Computed values

With PBE, we obtain for V2AsP7 (Cc) a maximum atom-resolved spin moment of 1.000 Bohr magnetons. Calculations on Ag8MnO6 (R-3) with PBE+U yield a maximum atom-resolved spin moment of 3.310 Bohr magnetons. With PBE+U, we obtain for LaFeSc2O6 (I-42m) (remark: not the ground state) a maximum atom-resolved spin moment of 4.149 Bohr magnetons. Calculations on tetragonal Ir4GdC4 (P42/n) with PBE+U yield a maximum atom-resolved spin moment of 6.880 Bohr magnetons. Calculations on cubic InNi4Er (F-43m) with PBEsol yield a maximum atom-resolved spin moment of 2.597 Bohr magnetons. Calculations on Rb3Fe2ZnF9 (P63/mmc) with PBE+U yield a maximum atom-resolved spin moment of 3.780 Bohr magnetons. With HSE06, we obtain for monoclinic CrPS3 (C2/m) a maximum atom-resolved spin moment of 2.901 Bohr magnetons. With HSE03, we obtain for monoclinic PtFeGe2 (P21) a maximum atom-resolved spin moment of 2.765 Bohr magnetons. Calculations on Ba2MnMoO6 (Fm-3m) (+4.5% biaxial strain in the (001) plane) with PBE+U yield a maximum atom-resolved spin moment of 4.421 Bohr magnetons. In the lab, unstrained Ba2MnMoO6 (Fm-3m) shows an ordered moment of 3.87 μB (for Mn, 1.5 K, neutron powder diffraction). Calculations on monoclinic VSr8Ge2O14 (C2) with r²SCAN yield a maximum atom-resolved spin moment of 0.940 Bohr magnetons. Calculations on Sc3CoGeSi (Pnma) with PBE yield a maximum atom-resolved spin moment of 0.000 Bohr magnetons. With PBE+U, we obtain for orthorhombic Ga3Cr2AgO8 (Pmna) a maximum atom-resolved spin moment of 3.040 Bohr magnetons. With PBE, we obtain for tetragonal Fe4CrAs2 (P42/mnm) a maximum atom-resolved spin moment of 3.090 Bohr magnetons. Calculations on GdGa3B3 (R3m) with PW91 yield a maximum atom-resolved spin moment of 7.331 Bohr magnetons. With r²SCAN0, we obtain for Na2H4NiSe2O10 (P-1) (+2% biaxial strain in the (100) plane) a maximum atom-resolved spin moment of 1.799 Bohr magnetons. With HSE06, we obtain for tetragonal HfCrCN (P4/mmm) a maximum atom-resolved spin moment of 2.462 Bohr magnetons. With HSE06, we obtain for trigonal VWS3Se (P3m1) a maximum atom-resolved spin moment of 1.012 Bohr magnetons. With PBEsol, we obtain for LiVF3 (R-3) (-1% biaxial strain in the (0001) plane) a maximum atom-resolved spin moment of 2.235 Bohr magnetons, an E_strain of 0.893 meV/atom and an average of the two in-plane principal stresses (tension taken as positive) of -0.856 GPa. With PBE+U, we obtain for VCr2AlO6 (R3) (remark: not the ground state) a maximum atom-resolved spin moment of 3.033 Bohr magnetons. With PBEsol, we obtain for triclinic Fe2SrP4O14 (P-1) (FM) a maximum atom-resolved spin moment of 4.075 Bohr magnetons. With PBEsol, we obtain for monoclinic CuCrO2 (cuprous chromite) (C2/m) (+0.5% (001) biaxial strain) a maximum atom-resolved spin moment of 2.675 Bohr magnetons, an E_strain of 0.204 meV/atom and an average of the two in-plane principal stresses (tension taken as positive) of 0.951 GPa. Experiment gives CuCrO2 (R-3m) an ordered moment of 2.8 μB (for Cr, give or take 0.2, the largest moment of an elliptical helix, at 5 K, by neutron diffraction, on a single crystal). Calculations on hexagonal Cs3B2V3O12 (P-62m) with r²SCAN yield a maximum atom-resolved spin moment of 0.000 Bohr magnetons. With LDA+U, we obtain for monoclinic NiCdCl4 (C2/m) (uniaxial strain ε = +2.4% along [010]) a maximum atom-resolved spin moment of 1.680 Bohr magnetons. Calculations on TiBiSc2O6 (R32) (at 4 GPa) with AM05+U yield a maximum atom-resolved spin moment of 0.424 Bohr magnetons. With r²SCAN, we obtain for tetragonal molybdenum dioxide (relaxed from the rutile structure) a maximum atom-resolved spin moment of 1.196 Bohr magnetons. With r²SCAN, we obtain for cubic PrBa2SbO6 (Fm-3m) (+2.4% (110) biaxial strain) a maximum atom-resolved spin moment of 1.811 Bohr magnetons. Calculations on Hf9Re4Fe (P63/mmc) with PBE yield a maximum atom-resolved spin moment of 0.000 Bohr magnetons. Calculations on cubic Mn3Cr4LiO12 (Im-3) with r²SCAN yield a maximum atom-resolved spin moment of 3.820 Bohr magnetons. Calculations on cubic Ni4Fe3YO12 (Im-3) with r²SCAN yield a maximum atom-resolved spin moment of 3.190 Bohr magnetons. With r²SCAN, we obtain for orthorhombic Fe2Cs2As2O7 (Imm2) a maximum atom-resolved spin moment of 3.950 Bohr magnetons. Calculations on tetragonal Ni2AsO5 (I41/amd) with r²SCAN yield a maximum atom-resolved spin moment of 1.400 Bohr magnetons. Calculations on Na2FeO3 (Cmc21) (-0.5% biaxial strain in the (001) plane) with LDA+U yield a maximum atom-resolved spin moment of 3.193 Bohr magnetons, an E_strain of 0.240 meV/atom and an average of the two in-plane principal stresses (tension taken as positive) of -0.558 GPa.